Within DFT (LDA), TaNbC (P3m1) (+0.75% (0001) biaxial strain) is found to have an average volume per atom of 13.6 Å³/atom.
Within DFT-PBEsol, Sr2TiTaO6 (P4/mmm) is found to have an average volume per atom of 12.5 Å³/atom.
Ba2YPaO6 (Fm-3m) was studied in MACE-MPA-0 (machine-learned potential), where its average volume per atom equals 17.5 Å³/atom.
TaNb3N4 (R-3m) (at 2 GPa) was studied in DFT-PBE, where its average volume per atom equals 10.7 Å³/atom.
Within DFT-PBEsol, B2 PtHf is found to have an average volume per atom of 17.9 Å³/atom. When it is measured, the volume is 16.85 Å³/atom (diffraction).
Within DFT-PBEsol, ScCo6InN2 (P4/mmm) (-1% (001) biaxial strain) is found to have an average volume per atom of 10.7 Å³/atom.
RuAs (Pnma) (-2% [001] uniaxial strain) was studied in DFT (r2SCAN), where its average volume per atom equals 15.2 Å³/atom.
Bi3SbTe6 (R3m) (-1% (0001) biaxial strain) was studied in MACE-MPA-0+D3(BJ) (machine-learned potential), where its average volume per atom equals 33.0 Å³/atom.
Within DFT (LDA), Cs2FBr (P4/mbm) is found to have an average volume per atom of 31.5 Å³/atom.
Within DFT-PBE, HfSnSi2O8 (I-4m2) (+2% biaxial strain in the (110) plane) is found to have an average volume per atom of 11.3 Å³/atom.
Bi2S3 (R-3m) was studied in PBE+D3, where its average volume per atom equals 26.1 Å³/atom. Experimentally, Bi2S3 (Pnma) has a volume of 25.35 Å³/atom (diffraction).
Within DFT-PBE, half-Heusler TiPtSn is found to have an average volume per atom of 20.1 Å³/atom. In experiments on TiPtSn (F-43m), the volume is 19.48 Å³/atom (diffraction).
CaAl2Si2-type BaCd2As2 (P-3m1) was studied in DFT-PBE, where its average volume per atom equals 28.3 Å³/atom.
W2Mo2S5Se3 (P3m1) (+1.2% (0001) biaxial strain) was studied in GFN1-xTB (tight binding) (remark: doubtful: it relaxed to a cell whose proportions differ from the given one's by over 8%), where its average volume per atom equals 18.4 Å³/atom.
TaNbV2N4 (Pmm2) (+3% (001) biaxial strain) was studied in PET-OMat-S (machine-learned potential), where its average volume per atom equals 10.3 Å³/atom.
Within PET-MAD-S 1.6 (machine-learned potential), Ag2CuAl (P3m1) (-0.8% [11-20] uniaxial strain) is found to have an average volume per atom of 15.4 Å³/atom.
Within rigid-ion Morse (force field), diopside (CaMgSi2O6) (C2/c) (-1.5% [010] uniaxial strain) is found to have an average volume per atom of 11.2 Å³/atom. In experiments on unstrained CaMgSi2O6 (C2/c), the volume is 10.98 Å³/atom (diffraction).
Ba2PbNbO6 (P4/mmm) was studied in DFT (r2SCAN), where its average volume per atom equals 15.7 Å³/atom.
Within DFT-PBEsol, GaAl2As3 (P3m1) is found to have an average volume per atom of 23.0 Å³/atom.
Within PW91, ScVPSb (P6_3mc) (under 10 GPa) is found to have an average volume per atom of 17.3 Å³/atom.
Within GFN1-xTB (tight binding), SiSn (P63mc) (-0.5% biaxial strain in the (0001) plane) is found to have an average volume per atom of 27.3 Å³/atom.
CsCu2Br3 (Cmcm) was studied in PET-OMAD-S (machine-learned potential), where its average volume per atom equals 27.9 Å³/atom. In experiments on CsCu2Br3 (Cmcm), the volume is 29.52 Å³/atom (diffraction).
Within DFT-PBE, Cd8SSe4Te3 (P3m1) (-1% (0001) biaxial strain) is found to have an average volume per atom of 31.3 Å³/atom.
Within DFT-PBEsol, Li2AgCl3 (Immm) (+1.6% (100) biaxial strain) is found to have an average volume per atom of 18.2 Å³/atom.